First-principles data

formula	symmetry	system	functional	remark	result	observed
orthorhombic Pd<sub>5</sub>RuGeSi<sub>2</sub>	Amm2	neutral Si vacancy, 36-atom simulation cell	DFT-r2SCAN	-	density of states within about 0.4 eV of the Fermi energy 0.467 states/eV per atom	-
orthorhombic magnesium vanadium oxide Mg<sub>3</sub>V<sub>2</sub>O<sub>8</sub>	Cmce	substitutional Ga impurity at the Mg site (site 2 of 2), 1 in every 6 substituted	v2-sregTM	-	cell spin magnetic moment 1.005 μ_B; largest on-site spin moment 0.407 μ_B	-
orthorhombic intermetallic HfZn<sub>2</sub>Ga<sub>2</sub>	Cmcm	-	DFT-HSE06	doubtful: it includes the strain energy of another functional's geometry	formation enthalpy -0.29 eV per atom	-
ScNiAl4	P21/m	(110) surface, 11.4 Å film	BEEF-vdW	doubtful: it includes the strain energy of another functional's geometry	surface energy γ 1.67 J/m2	-
tetragonal potassium platinum hydride K<sub>3</sub>PtH<sub>5</sub>	P4/mbm	substitutional Fe impurity at the Pt site, 1 in every 4 substituted	DFT (LDA)	doubtful: it includes the strain energy of another functional's geometry	substitution energy E<sub>sub</sub> 3.28 eV	-
Sc3Ru2Al	P4/mmm	(101) surface, 12.3 Å film	rev-vdW-DF2	doubtful: it includes the strain energy of another functional's geometry	surface energy γ 2.16 J/m2	-
Ag2CdSiS4	Pmn21	Pb substituting for Ag, 1 in 8	SCAN+rVV10	-	calculated largest energy gap near the Fermi level 1.526 eV; calculated HOMO-LUMO energy gap ΔE<sub>HL</sub> 0.000 eV	undoped Ag2CdSiS4 (Pmn21): band gap 2.56 eV (powder, diffuse reflectance)
pyrochlore In<sub>2</sub>Si<sub>2</sub>O<sub>7</sub>	-	substitutional Fe impurity at the In site, 1 in every 8 substituted	BEEF-vdW	-	cell spin magnetic moment 5 μ_B; largest on-site spin moment 3.967 μ_B	-